Formula  Symmetry  Theory  Result  experiment
monoclinic Se7S2  C2  HSE06 hybrid DFT  computed minimum vertical gap between the valence and conduction bands 2.02 eV; computed energy gap including spin-orbit interaction 1.81 eV  -
triclinic K4Co2W2N7  P-1  HSE06 hybrid DFT  computed minimum vertical gap between the valence and conduction bands 1.94 eV  -
trigonal BiCdSbO6  P312  HSE06 hybrid DFT  computed minimum vertical gap between the valence and conduction bands 2.70 eV; computed energy gap including spin-orbit interaction 2.38 eV; calculated density 7.38 g/cm3; decomposition energy ΔEd (compound minus competing phases) 76 meV atom⁻¹  -
Na2Mg2NiGa4Al18Ti2O41  Cm  HSE06 hybrid DFT  computed minimum vertical gap between the valence and conduction bands 1.33 eV  -
tetragonal BaHfN2  P4/nmm  HSE06 hybrid DFT  computed minimum vertical gap between the valence and conduction bands 2.32 eV  smallest direct gap = 2.18 eV (298 K, diffuse reflectance)
Ca2CoFeO5  Ima2  HSE06 hybrid DFT  computed minimum vertical gap between the valence and conduction bands 2.45 eV  -
Dion–Jacobson layered perovskite CsBa2Ta3O10  -  HSE06 hybrid DFT  computed minimum vertical gap between the valence and conduction bands 3.81 eV  -
tetragonal CuZnGeO4  P4122  r2SCANh  computed minimum vertical gap between the valence and conduction bands 2.59 eV; calculated density 6.15 g/cm3; decomposition energy ΔEd (compound minus competing phases) 13 meV atom⁻¹  -